First-principles data

* Al2AsP in R3m, +1.5% biaxial strain in the (11-20) plane: GW (G₀W₀@PBE) computed band gap 1.91 eV
* CdZnSe2 in R3m: PBEsol directional harmonic mean hole mass ⟨1/mh*⟩⁻¹ 0.173 m₀
* α-quartz GeO2: PBEsol (remark: without LO-TO splitting) highest phonon wavenumber at q = 0 (without LO–TO splitting) 903 cm^-1; vs lab value: highest zone-centre phonon 960 cm⁻¹ (Raman)
* rock-salt TlCl in Fm-3m: PBEsol cell volume per atom 31.7 Å³/atom; vs lab value: TlCl (Pm-3m): volume 29.68 Å³/atom (diffraction)
* WSiC2 in Pm, +0.5% uniaxial deformation along [010]: PBE a-axis lattice constant 5.685 Å, unit-cell edge length b 3.162 Å, c-axis lattice parameter 13.16 Å, volumetric mass density 8.286 g/cm3, mean nearest-neighbor separation 1.917 Å, shortest Si nearest-neighbour distance 1.843 Å
* Ru4IrNi3 in Fmm2, (010) biaxial strain, ε = -3%: PET-OMat-S (machine-learned potential) cell volume per atom 12.4 Å³/atom
* Na2F3 in R-3c: PET-MAD-S 1.6 (machine-learned potential) heat of formation -2.20 eV per atom
* VCo2PtSi2 in P2_1/m: PBE (remark: doubtful: it includes the strain energy of another functional's geometry) heat of formation -0.52 eV per atom
* Sc2GaN3 in P-3m1, constrained to the Sc2InN3 lattice: PBE (remark: without LO-TO splitting) highest phonon wavenumber at q = 0 (without LO–TO splitting) 564 cm^-1
* MgCo6Si6 in P6/mmm: SCAN DOS within ~0.4 eV of EF 0.388 states/eV per atom
* Ta4WMo3N8 in C2/m: r2SCAN+rVV10 DOS within ~0.4 eV of EF 0.382 states/eV per atom
* rutile HfO2: revPBE (remark: doubtful: it includes the strain energy of another functional's geometry) E − E_fluorite -77.59 meV atom⁻¹
* KCoInF6 in Imma: r²SCAN net magnetic moment μ 0.33 Bohr magnetons per atom
* VNbS4 in P-6m2: rVV10 cell volume per atom 19.1 Å³/atom
* PbSe, 2D sheet, strained +1.2% along both in-plane axes: PET-OMAD-S (machine-learned potential) E(ε) − E(0) 3.189 meV atom⁻¹, average in-plane stress σ2D (+ tensile, − compressive) 0.879 N/m
* TaNbP2 in Pmmn: WC (remark: doubtful: it includes the strain energy of another functional's geometry) heat of formation -0.65 eV per atom
* RbYOTe in Pmm2, (001) biaxial strain, ε = -1.5%: PET-OMat-S+D3(BJ) (machine-learned potential) E(ε) − E(0) 2.382 meV atom⁻¹, ⟨σ∥⟩ (tension positive) -0.782 GPa
* GaTe, 2D sheet: PBEsol+D3(BJ) computed band gap 1.54 eV
* Cd2PbSSe2 in I-4m2: PBE (remark: doubtful) static dielectric constant 12.7
* CoPd3Ni2Si3 in I-4m2, at 12 gigapascals: LDA computed band gap 0.00 eV
* Zn3InScO6 in R3m, constrained to the Zn3InAlO6 lattice: r²SCAN effective mass of electrons 0.28 m₀
* Fe6CoNi in Amm2, (001) biaxial strain, ε = +1%: PBEsol a-axis lattice constant 2.838 Å, unit-cell edge length b 7.994 Å, c-axis lattice parameter 7.856 Å, volumetric mass density 8.436 g/cm3, mean nearest-neighbor separation 2.406 Å, shortest Ni nearest-neighbour distance 2.412 Å
* SrBaRu2O6 in Fm-3m: SevenNet-0 (machine-learned potential) cell volume per atom 13.0 Å³/atom
* TaW7N8 in Fmm2: PBEsol cell volume per atom 10.2 Å³/atom